Calculated properties

Task: estimate the DFT (LDA) result for tetragonal Co2PtPd [P4/mmm, tetragonal] (ferromagnetic (100) planes stacked antiferromagnetically).
Answer: atomic volume 12 A^3/atom

Q: What does DFT-r2SCAN give for tetragonal Co2B [I4/mcm, tetragonal] (moments aligned ferromagnetically) (remark: doubtful)?
A: The atomic volume is 9 A^3/atom.
In experiments on Co2B (I4/mcm), the volume is 8.85 Å³/atom (diffraction).

Q: What does DFT-r2SCAN give for Sc8Fe3RuPd4 [I4/mmm] (at 3 GPa)?
A: The relative volume change is -2.213 %.

Task: estimate the vdW-DF result for 2H-SrNiO3 (pressure: 3 GPa).
Answer: atomic volume 12 A^3/atom

Q: What does DFT-PBEsol give for cubic HfFe2Ge [Fm-3m, cubic]?
A: The lowest Γ-point phonon frequency excluding acoustic modes (imaginary reported as negative) is 197.2 cm^-1.

Task: estimate the mTASK result for wolframite-type MgWO4 (ε_biax = +1% in the (001) plane).
Answer: calculated band gap E_g 4.5 eV
In the lab, unstrained MgWO4 (wolframite, P2/c) shows a band gap of 4.06 eV (direct, optical absorption).

Task: estimate the DFT-PBEsol result for InAlSe2 [I-42d].
Answer: formation energy per atom -0.6 eV atom⁻¹

Q: What does DFT (LDA) give for tetragonal Sc3CuO [P4/mbm, tetragonal]?
A: The bulk modulus B_0 is 124 GPa.